First-principles data

crystal, space group, system, method, remark, result, experiment
rhombohedral Sn2Co3S2, R-3m, under biaxial strain of +3% in the (10-10) plane, MACE-MPA-0 (machine-learned potential), -, strain energy per atom 15.84 meV per atom; avg. in-plane stress (+ = tension) 4.981 GPa, -
CdZnTe2, P3m1, -, PET-OMat-S (machine-learned potential), without LO-TO splitting, top zone-centre optical mode 164 cm⁻¹, -
TaNbBi2, Imm2, -, PET-MAD-S 1.6 (machine-learned potential), -, incompressibility 122 GPa, -
wurtzite AlAs, P6_3mc, under biaxial strain of +3% in the (0001) plane, DFT (PBE), -, cell length a 4.165 Å; c lattice constant 6.564 Å; mass density 3.432 g/cm³; ⟨dNN⟩ 2.496 Å; minimum first-shell coordination distance d_min of As 2.496 Å; first-shell As bond distance (max.) 2.530 Å, unstrained AlAs (F-43m): density = 3.73 g/cm³ (300 K)
trigonal PdNa2C2, P-3m1, -, DFT (LDA), doubtful, static dielectric constant 12.2, -
chalcopyrite AgGaS2, I-42d, -, DFT (r2SCAN), -, melting temperature 1272 K, melting point = 1269 K (single crystal)
hexagonal MoTiN2, P-6, under biaxial strain of +4.5% in the (0001) plane, DFT (PBEsol), -, average volume per atom 11.0 Å³/atom, -
TiZrSe4, -, "2D sheet, under an in-plane biaxial strain of -1%", RPBE, -, strain energy per atom 1.714 meV per atom; mean normal membrane stress (tension positive) -0.589 N/m, -
InCo, Pm-3m, -, DFT (LDA), doubtful: it includes the strain energy of another functional's geometry, E_f 0.06 eV/atom, -
hexagonal diamond Si, -, -, DFT (PBEsol), -, polycrystalline shear modulus in the Voigt-Reuss-Hill approximation 60.71 GPa; Hill-averaged Young's modulus 149.8 GPa; energy relative to the diamond cubic phase 9.20 meV per atom; Poisson's ratio (Voigt–Reuss–Hill average) 0.234; Vickers hardness (empirical model) 9.167 GPa, "Si (Fd-3m): Young's modulus = 160 GPa (298 K), Poisson's ratio = 0.27 (298 K), Vickers hardness = 12 GPa; Si (phase not stated): shear modulus = 66.5 GPa (isotropic average)"
monoclinic SnCdNa2Se4, C2/m, "under biaxial strain of -2.25% in the (010) plane, other dimensions fixed", DFT (LDA), doubtful: the gap is so narrow that the bands may be crossed or inverted, calculated direct band gap 0.395 eV, -
rhombohedral ZnK4P2, R-3m, -, DFT (PBE), doubtful, ⟨ε∞⟩ 4.686; zero-frequency electronic refractive index (directional average) 2.165, -
InGaO3, P63/mmc, "+1.6% biaxial strain in the (0001) plane, other dimensions held", PBE0@PBE, -, calculated direct band gap 3.475 eV, "unstrained InGaO3 (β-Ga2O3 type, C2/m): band gap = 3.3 eV (approximate)"
monoclinic SiGe3O8, C2, under uniaxial strain of +1% in the [010] direction, PET-OMAD-S (machine-learned potential), -, average volume per atom 14.8 Å³/atom, -
β-brass (ZnCu), -, -, RPBE, -, C44 76.55 GPa; Poisson's ratio (Voigt–Reuss–Hill average) 0.363, "C44 = 82.4 GPa (single crystal), Poisson's ratio = 0.356 (298 K, adiabatic, Hill average of single-crystal elastic constants, ultrasonic)"
zinc-blende SnSi, -, under biaxial strain of -3% in the (111) plane, PBE+D3, -, calculated band gap Eg 0.36 eV, -